Simulation summary

Cs$_{2}$La$_{2}$TeSe$_{3}$ in No. 156, biaxially strained by +3% in the (11-20) plane by HSE06 → cell volume per atom 39.5 Å³/atom
Ruddlesden-Popper dibarium stannate in No. 139 by PBEsol → shear modulus (VRH average) 54.65 GPa, polycrystalline Young's modulus (Hill) 140.6 GPa, elastic tensor component C$_{11}$ 195.0 GPa, elastic tensor component C$_{12}$ 53.18 GPa, elastic tensor component C$_{13}$ 72.54 GPa
CCl$_{3}$F$_{3}$Si in No. 12 by r2SCAN+D3(BJ) → a 11.70 Å, unit-cell parameter b 9.228 Å, c lattice constant 6.142 Å, volumetric mass density 2.041 g/cc, average distance from each atom to its closest neighbor 1.670 Å, interaxial angle β in the conventional cell 92.94 deg [expt.: a = 11.644, b = 9.383, c = 6.227 Å (single crystal, single-crystal X-ray diffraction, on the paper's own axes)]
BaAl$_{2}$In$_{2}$O$_{7}$ in No. 176, 4.5 GPa by MACE-MPA-0 (machine-learned potential) → elastic tensor component C$_{44}$ 56.00 GPa, Poisson's ratio (Voigt–Reuss–Hill average) 0.321, v$_{L}$ (polycrystal) 6.435 km s⁻¹, transverse elastic wave velocity in the polycrystal 3.307 km s⁻¹, Debye temperature from elastic constants 457.7 K
Sr$_{5}$BiPO$_{2}$ in No. 8 by r²SCAN → directional harmonic mean hole mass ⟨1/m$_{h}$*⟩⁻¹ 1.010 m₀, optical transition energy (median) 3.989 eV
Li$_{2}$Ti$_{3}$VO$_{8}$ in No. 212 by r²SCAN (remark: not the ground state) → formation energy per atom -3.03 eV per atom
Y$_{3}$P$_{2}$Bi in No. 164, 4 GPa by MVS → N(E) within ~0.4 eV of E$_{F}$ 0.198 states/eV per atom
Co$_{3}$Cu$_{5}$ in No. 123 by LDA → formation energy per atom 0.15 eV per atom